Computed values

r2SCAN+rVV10 predicts that Na2SrPdBi4 (P4/nmm) has a net magnetic moment μ of 0.00 Bohr magnetons per atom.

r2SCAN+rVV10 gives ordered Na₀.₅Li₀.₅Bi (Fm3̄m) a spectral width of the transparent region above the lowest plasmon frequency of 0.79 eV, a width of the photon-energy interval showing hyperbolic behaviour of 0.00 eV, a chroma √(a*² + b*²) of 1, a lightness index L* of 99, a redness (a*) of 0.00 and a b* of 1.

r²SCAN gives MgIr₃Si₇ (R3̄c) a net magnetic moment μ of 0.00 Bohr magnetons per atom.

r2SCAN+rVV10 gives BiAlB₂S₆ (P1) a minimum optical phonon frequency at q = 0 of 60 cm⁻¹ and a highest optical phonon frequency for q → 0 including the nonanalytic term of 1007 cm⁻¹.

optB86b-vdW gives β-tellurium monoiodide a computed lowest direct bandgap of 0.83 eV. Experimentally, TeI (P-1) has a band gap of 1.1 eV (300 K, thermal activation).

r2SCAN, of the electrons alone, at long wavelengths predicts that Cs₂TiF₆ (cesium hexafluorotitanate) (P3̄m1) has a refractive index of 1.535 and a birefringence Δn of 0.029.

r2SCAN+rVV10 predicts that ordered Rb₀.₂₅Li₀.₇₅Cl (C2/m) has a volume of 23.3 Å^3/atom.

r²SCAN predicts that Ti₅Ru₃ (Im3̄m) has a D_calc of 7.53 g/cm3, a decomposition energy ΔEd (compound minus competing phases) of 46 meV per atom, a crystal binding energy relative to isolated atoms of 5.88 eV/atom and a DOS at the Fermi level of 0.51 per eV per atom.